First-principles data

Compound & Symmetry & System & Functional & Result & measured \\
\hline
Pt$_{8}$PTe$_{7}$ & R3m & - & DFT-r2SCAN & ΔH$_{f}$ -0.4 eV/atom & - \\
AlCrO$_{3}$ & R3c & (11$\bar{2}$0) face & DFT-r2SCAN & surface energy γ 2.2 J/m² & - \\
BaSb2Te4 & C2/m & - & r²SCAN+rVV10 & ρ 5.50 g/cm^3; decomposition energy (negative if stable) 71 meV/atom; cohesion energy 3.15 eV/atom & - \\
Rh$_{2}$Si$_{3}$Te$_{3}$ & R$\bar{3}$ & - & r²SCAN+rVV10 & volume per atom 21 Å3/atom & - \\
AgBiS2 & P3121 & - & r²SCAN+rVV10 & volume per atom 23 Å3/atom & AgBiS2 (P-3m1): volume 22.79 Å³/atom (diffraction) \\
monoclinic In$_2$P$_2$Se$_3$S$_5$ & P2$_1$ & - & HSE06+D3 & computed E$_{g}$^dir 3.11 eV; computed band gap with SOC 2.85 eV; ρ 3.91 g/cm^3; decomposition energy (negative if stable) 26 meV/atom & - \\
Bi(TeO$_{3}$)I & Pnma & - & r²SCAN+D4 & B$_{0}$ 27 GPa & - \\
As2S3 & P63cm & - & r²SCAN+rVV10 & volume per atom 26 Å3/atom & As2S3 (P21/c): volume 23.14 Å³/atom (diffraction) \\
Ag$_{7}$InP$_{8}$N$_{16}$ & P$\bar{4}$ & - & r²SCANh & volume per atom 11 Å3/atom & - \\
YPt$_{2}$B & P6$_{2}$22 & (11$\bar{2}$0) face & DFT-r2SCAN & surface energy γ 1.7 J/m² & - \\
BaPa$_{2}$O$_{6}$ & P$\bar{3}$1m & - & r²SCAN, of the electrons alone, at long wavelengths & refractive index anisotropy (Δn) 0.310; RI 1.928 & - \\
CrRu$_{11}$AlGe$_{11}$ & P3 & (20$\bar{2}$1) face & DFT-r2SCAN & surface energy γ 1.9 J/m² & - \\
Li$_{2}$VB$_{4}$ & R$\bar{3}$m & - & DFT-r2SCAN & magnetic moment per atom 0.0 Bohr magnetons per atom & - \\
NaBaSr$_{2}$GaSbAsTe$_{2}$ & P2$_{1}$/c & - & r²SCAN+rVV10 & ρ 4.78 g/cm^3; decomposition energy (negative if stable) 35 meV/atom; cohesion energy 3.67 eV/atom & - \\
TiTa2W3Re4 & R-3m & (0001) surface & DFT-r2SCAN & surface energy γ 3.6 J/m² & - \\
Ba$_{24}$AuZr$_{5}$O$_{34}$(O$_{2}$) & P1 & - & r²SCAN0 & ρ 6.21 g/cm^3; decomposition energy (negative if stable) 93 meV/atom & - \\
orthorhombic PrAlO$_{3}$ & - & - & DFT-r2SCAN & ΔH$_{f}$ -3.6 eV/atom & - \\
YCoSn$_{2}$ & P2$_{1}$/m & - & DFT-r2SCAN & largest atom-resolved magnetic moment 1.13 Bohr magnetons; magnetization 0.00 T; spin polarization ratio at the Fermi energy (absolute value) 0.00 %; energy by which FM order is favored over the best competing order -59.7 meV per magnetic atom & - \\
Ge$_{4}$Si$_{4}$B$_{9}$As$_{8}$N$_{9}$ & P3m1 & - & DFT-r2SCAN & volume per atom 17 Å3/atom & - \\
MgNb$_{2}$O$_{4}$ & Pnnm & - & TASK & computed E$_{g}$,dir^TASK − E$_{g}$,fund^TASK 0.00 eV & - \\
Sc$_{2}$Os & I4/mcm & (101) face & DFT-r2SCAN & work function Φ 3.7 eV & - \\
Ti5NiCd2 & P4mm & - & DFT-r2SCAN & elastic shear modulus 47 GPa; elastic modulus (E) 124 GPa & - \\
DyOF & F-43m & - & DFT-r2SCAN & ρ 8.48 g/cm^3; decomposition energy (negative if stable) 46 meV/atom & DyOF (phase not stated): density 8.18 g/cm³ \\
CaScGaSiO$_{6}$ & P2$_{1}$/c & (011) face & DFT-r2SCAN & surface energy γ 1.3 J/m² & - \\